Calculated properties

1. Zr3S5Te (space group P3m1), +1.5% uniaxial strain along [11-20]: BEEF-vdW V/N 26.3 Å³ per atom
2. MgHg2S3 (space group Immm): hybrid DFT (HSE06) V/N 20.0 Å³ per atom
3. CSi (space group I2₁2₁2₁, orthorhombic): DFT (LDA) V/N 10.6 Å³ per atom [experiment: CSi (R3m): volume = 10.36 Å³/atom (diffraction)]
4. Si (space group C2/m, monoclinic): spline MEAM (force field) V/N 20.3 Å³ per atom [experiment: Si (Fd-3m): volume = 20.02 Å³/atom (diffraction)]